Calculated properties

Crystal & Space group & Case & Theory & Remark & Result & experimental value \\
\hline
tetragonal Cs2TeBr4I2 & I4/mmm & - & PBEsol & - & volume per atom 38.5 Å³/atom & - \\
cubic InSn3O & Pm-3m & - & MGGAC & - & electronic DOS in a window of about ±0.4 eV centered on the Fermi energy 0.378 states/eV per atom & - \\
tetragonal SbSO & I4/mmm & +2% uniaxial strain along [110] & PET-MAD-S 1.6 (machine-learned potential) & - & wavenumber of the lowest-lying optical phonon at the Brillouin zone centre (negative if imaginary) -95.03 1/cm & - \\
GaS & R-3m & - & LDA & without LO-TO splitting & ω_max(Γ) 368 1/cm & GaS (3R rhombohedral R-3m): highest zone-centre phonon = 362 cm⁻¹ (film, Raman) \\
rhombohedral Cu3Rb2KAs2 & R-3m & - & r²SCAN+D3(BJ)-ATM & - & volume per atom 25.9 Å³/atom & - \\
rhombohedral In2Mg2O5 & R3m & +3% uniaxial strain along [0001] & TASK & - & calculated energy band gap 3.03 eV & - \\
orthorhombic tantalum(V) nitride & - & - & HLE16 & - & relative permittivity ε_r (electronic contribution, averaged over directions) 11.22; mean long-wavelength refractive index 3.350 & - \\
YZn2Al3 & P6/mmm & - & PET-OMAD-S (machine-learned potential) & - & volume per atom 17.7 Å³/atom & - \\